Ge1 Mg1 O3 in #11, +3.6% (001) biaxial strain, out-of-plane dimension fixed by rVV10 (remark: without LO-TO splitting) => top optical phonon 762 cm⁻¹ [observed: unstrained Ge1 Mg1 O3 (R-3): highest zone-centre phonon 719 cm⁻¹ (powder, 293 K, Raman spectroscopy)]
F6 Mg1 Pd1 in #148 by DFT (r2SCAN) (remark: without LO-TO splitting) => top optical phonon 607 cm⁻¹
Cs2ThBr5I in I4mm by hybrid DFT (HSE06) (remark: without LO-TO splitting) => top optical phonon 186 cm⁻¹
ordered CuGaS0.5Te1.5 in #5 by DFT (r2SCAN) (remark: without LO-TO splitting) => top optical phonon 301 cm⁻¹
antiperovskite Sc3InN by hybrid DFT (HSE06) (remark: without LO-TO splitting) => top optical phonon 478 cm⁻¹
Hf2WAl3 in R-3m by DFT-PBEsol (remark: without LO-TO splitting) => top optical phonon 493 cm⁻¹
CdHgZn5O7 in R3m by MACE-MPA-0+D3(BJ) (machine-learned potential) (remark: without LO-TO splitting) => top optical phonon 570 cm⁻¹
As2 Ba1 Cu4 in #65, (100)-plane biaxial strain: +1.2% by PET-OMAD-S (machine-learned potential) (remark: without LO-TO splitting) => top optical phonon 257 cm⁻¹
S2 Se4 Sn3 in #164, (0001)-plane biaxial strain: +4.5% by HSE06+D3 (remark: without LO-TO splitting) => top optical phonon 303 cm⁻¹
monoclinic Ag2CO3, at 7.5 GPa by hybrid DFT (HSE06) (remark: without LO-TO splitting) => top optical phonon 1608 cm⁻¹
As1 Ga2 O8 Ta1 in #65 by DFT-PBEsol (remark: without LO-TO splitting) => top optical phonon 853 cm⁻¹
Br2 I1 Na1 in #166 by DFT-PBEsol (remark: without LO-TO splitting) => top optical phonon 169 cm⁻¹
TiVRu2N2 in Imm2 by DFT-PBEsol (remark: without LO-TO splitting) => top optical phonon 618 cm⁻¹
CsBiIn2Br6 in R3 by PET-OMat-S (machine-learned potential) (remark: without LO-TO splitting) => top optical phonon 141 cm⁻¹
LiScNiGe in F-43m by rVV10 (remark: without LO-TO splitting) => top optical phonon 408 cm⁻¹
Ag1 Zn2 Zr3 in #123 by PET-MAD-S 1.6 (machine-learned potential) (remark: without LO-TO splitting) => top optical phonon 186 cm⁻¹